DFT results

formula; space group; system; theory; result; expt.
Cs3AuSn4; Pmmn, no. 59; -; r²SCAN+rVV10, averaged at 300 K; mean hole effective mass mh* 0.46 m₀; -
SrGa2Al2; I4/mmm; -; r²SCAN, from the optical spectrum; Drude plasma frequency 4.37 eV; -
SnAsI; Pnma, no. 62; -; r2SCAN; "electron effective mass in the lightest direction 0.24 m₀; electron effective mass in the heaviest direction 0.61 m₀; conduction-band density of states effective mass 0.35 m₀; energy separation to the next conduction band at the CBM 0.44 eV; minimum CB to CB+1 separation ΔE_min around the CBM 0.12 eV; absolute CBM offset between spin channels 0.00 eV"; -
Na2PbSeBr2; I4/mmm, no. 139; -; HSE06; calculated lowest direct bandgap 1.50 eV; -
TiSe; I41md; -; r2SCAN; formation energy from the elements -1.27 eV/atom; TiSe (phase not stated): formation enthalpy -222 kJ/mol (298.15 K, provisional value, uncertainty 42 kJ/mol, phase homogeneity range uncertain, calorimetry)
K2Pd3Se4; Fddd; temperature: 300; Boltzmann equation in PET-MAD, on a structure that the potential relaxed and DFT didn't; "off-diagonal fraction κOD/κL at room temperature (phonon Boltzmann transport, MLFF) 15 %; MLIP-BTE ratio of four-phonon to total scattering for heat-conducting modes at room temperature 17 %; phonon mean free path at 50% cumulative lattice thermal conductivity at room temperature (BTE, machine-learning potential) 7.0 nm"; -
hexagonal NH4F; -; -; optB86b-vdW; magnetic moment per atom 0.00 Bohr magnetons per atom; -
ordered Mg0.5Cd0.5O; Fd-3m, no. 227; -; HSE06; calculated band gap 2.93 eV; -
LiN; P6/m; -; r2SCAN; formation energy from the elements -0.34 eV/atom; -
LiB3; P6/mmm, no. 191; -; r2SCAN; "modulus of rigidity 96 GPa; Young's modulus E 225 GPa"; -
TlInPb2; P4/mmm; -; linear response in PBEsol; EPC constant λ 1.06; -
CsMgSb; P6_3/mmc, no. 194; -; r²SCAN+rVV10; static dielectric constant κ 10.4; -
Y2CoCH2; Immm, no. 71; -; r2SCAN; V/N 13.4 A^3/atom; -
PdAs; P6_3/mmc, no. 194; -; r2SCAN; "flat-surface solar absorptance 28 %; plasmonic FOM (−Re ε/Im ε) at 633 nm 1.12; R at 633 nm 73 %; light transmittance τv of a layer of thickness 10 nm under daylight illumination 29 %; reflectivity difference ΔR between polarisations at λ = 633 nm 1 points; second-highest principal plasma energy divided by the highest 0.88"; -
CsAgCl2; Cmcm; -; HSE06+D3; "calculated lowest direct bandgap 4.25 eV; theoretical density 4.51 g/cm^3; signed distance to the hull of all other phases (positive above) -10 meV per atom"; -
Pt3CdIn2; P6/mmm; -; r2SCAN; magnetic moment per atom 0.00 Bohr magnetons per atom; -
La2SiTe; R-3m; -; r²SCAN+rVV10; formation energy from the elements -1.36 eV/atom; -
Li6BeO4; P63mc; temperature: 300, bands: hse06, carriers: holes, doping: 19; r²SCAN's bands fitted to HSE06's (with spin-orbit coupling); bandgap of the input band structure (HSE06 with SOC) 6.79 eV; -
NbAs2; C2/m, no. 12; -; a learned potential, Reuss's bound at 300 K, on a structure that the potential relaxed and DFT didn't; Reuss bulk modulus at room temperature from a machine-learning interatomic potential 135.1 GPa; -
BaAgH; Cmcm, no. 63; compare: mixture; PBE; "volume per atom (PBE) 25.13 A^3/atom; PBE formation energy -0.341 eV/atom"; -
La2GaAlO6; R-3; -; r2SCAN; formation energy from the elements -3.29 eV/atom; -
K2Ti4O9; C2/m, no. 12; -; r²SCAN+rVV10; calculated band gap 3.58 eV; band gap 3.54 eV (optical absorption edge)
Na2SiO3; Cmc21; -; HSE06; "calculated lowest direct bandgap 5.99 eV; theoretical density 2.62 g/cm^3; signed distance to the hull of all other phases (positive above) -54 meV per atom"; density 2.614 g/cm³
orthorhombic PdS2; Pbca; -; r²SCAN+rVV10; V/N 19.1 A^3/atom; volume 18.99 Å³/atom (diffraction)
LaSeBr; Pnma, no. 62; temperature: 300; PBEsol; "proportion of heat-carrying phonon scattering caused by 4-phonon interactions at room temperature (Peierls-Boltzmann equation, DFT-PBEsol) 22 %; Λ50 (PBEsol phonon BTE, 300 K) 1.5 nm"; -
Ruddlesden–Popper Sr3Zr2O7; Cmc2_1, no. 36; gap: G0W0; the Bethe-Salpeter equation (on r²SCAN's bands, from G0W0's gap); calculated excitation energy of the lowest bright exciton (using the G0W0 quasiparticle gap) 5.53 eV; -
Cd2P2Se6; R-3, no. 148; -; DD-RSH-CAM with spin-orbit coupling; calculated band gap 2.48 eV; band gap 2.29 eV
Tc3Pt4B5; P-6m2; -; r2SCAN; formation energy from the elements -0.32 eV/atom; -
Ni3Sn-type Ti3In; -; -; r2SCAN; "theoretical density 5.96 g/cm^3; signed distance to the hull of all other phases (positive above) 21 meV per atom; cohesion energy 4.28 eV/atom"; -
anti-Ruddlesden-Popper Ba4Sb2O; I4/mmm; -; r2SCAN; averaged effective mass of the heavier carrier type (electron or hole) 0.40 m₀; -
Ti2Rh; I4/mmm, no. 139; -; r²SCAN+rVV10; magnetic moment per atom 0.00 Bohr magnetons per atom; -
LaSb5O12; R-3m, no. 166; -; r2SCAN; V/N 14.2 A^3/atom; volume 13.96 Å³/atom (293 K, diffraction)